(101) tetragonal MgZr4Rh5 surface in P4/mmm, #123, 12.7 Å thick film; r2SCAN; mean nearest-neighbour distance 2.678 Å; geometric slab thickness excluding atomic radii 12.21 Å; shortest nearest-neighbor distance 2.517 Å
orthorhombic PbSe in Cmcm, #63; PBEsol; computed E_gap 0.00 eV [experiment: PbSe (Fm-3m): band gap 0.27 eV (powder, diffuse reflectance)]